Simulation summary

| crystal | symmetry | system | theory | result | experiment |
|---|---|---|---|---|---|
| tetragonal In4 O5 W1 | I-4 | - | r2SCAN | computed band gap 0.45 eV | - |
| Ta3V | Pm | - | r2SCAN | magnetization M 0.00 Bohr magnetons per atom | - |
| rhombohedral In1 Mg3 N3 | R3m | - | r2SCAN | E$_{form}$ -0.64 eV atom⁻¹ | - |
| orthorhombic Ba1 Li2 Te2 | Pnma | - | r2SCAN+rVV10 | density ρ 4.66 g/cm^3; ΔE vs. competing phases 18 meV per atom; energy of cohesion 3.62 eV atom⁻¹ | - |
| hexagonal Co1 Hf1 O3 | P6$_{3}$mc | - | r2SCAN+U | volume 11.8 A^3/atom | - |
| orthorhombic Ni2 O1 | Imma | - | r2SCAN+U | magnetization M 0.69 Bohr magnetons per atom | - |
| rhombohedral bismuth telluride | R-3m | - | HSE06 | computed direct gap E$_{g}$^dir 0.86 eV | smallest direct gap = 0.18 eV |
| tetragonal Au1 Hf1 Mo1 Nb1 | P4/nmm | - | r2SCAN | density ρ 13.05 g/cm^3; ΔE vs. competing phases 108 meV per atom; energy of cohesion 5.71 eV atom⁻¹; Fermi-level density of states 0.84 per eV per atom | - |
| MoN2 | P-6m2 | - | r2SCAN | density ρ 7.26 g/cm^3; ΔE vs. competing phases 41 meV per atom; energy of cohesion 5.47 eV atom⁻¹ | - |
| triclinic Cu1 Hf1 O5 V1 | P-1 | - | r2SCAN | ΔE vs. competing phases 49 meV per atom | - |
| triclinic O1 Sr1 Ti1 | P-1 | no spin | r2SCAN | E$_{form}$ -1.93 eV atom⁻¹ | - |
| orthorhombic Ga2 Pt1 | Pnma | - | r2SCAN | G 22 GPa; modulus of elasticity 62 GPa | - |
| tetragonal Co3 Pt1 | P4/mmm | - | r2SCAN+DMFT at 600 K with a fixed double counting | magnetic-ion PDOS normalized to the total DOS at the poorer DMFT gap edge (0 when the gap is absent or determined by a wide band) 0.00 % | - |
| hexagonal Cu1 Fe1 Lu2 O5 | P-6m2 | - | r2SCAN+U | G 48 GPa; modulus of elasticity 130 GPa | - |
| cubic iron(III) fluoride | Fd-3m | - | r2SCAN+U | E$_{form}$ -2.61 eV atom⁻¹ | FeF3 (R-3c): formation enthalpy = -1041.8 kJ/mol (powder, 298.15 K, gas equilibrium measurements) |
| Sc2ZrO4F2 | Pbca | - | r2SCAN+rVV10 | E$_{form}$ -3.98 eV atom⁻¹ | - |
| orthorhombic Be3 Bi2 P4 | Pna2$_{1}$ | - | r2SCAN+rVV10 | E$_{form}$ -0.04 eV atom⁻¹ | - |
| trigonal Al1 Bi3 Cu3 In1 | P3m1 | - | r2SCAN+rVV10 | density ρ 8.86 g/cm^3; ΔE vs. competing phases 302 meV per atom; energy of cohesion 3.11 eV atom⁻¹; Fermi-level density of states 0.43 per eV per atom | - |
| Pb2O3 | P21/c | - | r2SCAN+rVV10 | volume 15.3 A^3/atom | volume = 15.28 Å³/atom (diffraction) |
| hexagonal Mn5 O8 Zn3 | P6$_{3}$mc | - | r2SCAN+U | maximum on-site magnetic moment 4.02 μ_B; μ$_{0M}$ 0.00 T; E(lowest non-FM order) − E(FM) -96 meV per magnetic atom | - |
| FeGe2 | Cmce | - | r2SCAN | maximum on-site magnetic moment 2.15 μ_B; μ$_{0M}$ 0.00 T; unsigned degree of spin polarisation at E$_{F}$ 0.00 %; E(lowest non-FM order) − E(FM) -139 meV per magnetic atom | FeGe2 (I4/mcm): ordered moment = 1.2 μB (for Fe) |
| monoclinic calcium ferrite | P2$_{1}$ | - | r2SCAN+U | volume 13.9 A^3/atom | - |
| NiMoO4 | P-421m | - | r2SCAN+U | volume 10.7 A^3/atom | - |
| monoclinic Co1 Mn1 O4 Zn2 | Pm | - | r2SCAN+U | modulus of elasticity 97 GPa | - |
| trigonal Bi1 Cd2 Ge1 Na1 Sr1 | P3m1 | - | G0W0 from HSE06 with spin-orbit coupling | signed inversion gap at the G0W0 level (negative when bands are inverted) -0.32 eV; energy margin of the topological classification (G0W0) 0.32 eV; lasting inversion energy E$_{inv}$ at the G_0W_0 level 0.00 eV | - |
| chalcopyrite ZnGeSb2 | I-42d | - | r2SCAN | relative energy of the α-NaFeO$_{2}$-type phase 219 meV per atom | - |
| NiFe2Cl6 | P-3m1 | - | r2SCAN+U+rVV10 | E$_{form}$ -1.16 eV atom⁻¹ | - |
| Zr2FeNi | Pmma | - | r2SCAN | computed band gap 0.00 eV | - |
| Mn5AgGe4 | Pbcm | - | r2SCAN | volume 15.0 A^3/atom | - |
| tetragonal Nb1 O5 V1 | P4$_{2}$/m | - | r2SCAN | volume 12.1 A^3/atom | - |
| monoclinic B2 Mg4 Sn1 | Cm | - | r2SCAN | magnetization M 0.00 Bohr magnetons per atom | - |
| monoclinic vanadium(V) oxide | P2 | no spin | r2SCAN+rVV10 | volume 11.5 A^3/atom | V2O5 (Pmmn): volume = 12.80 Å³/atom (292 K, diffraction) |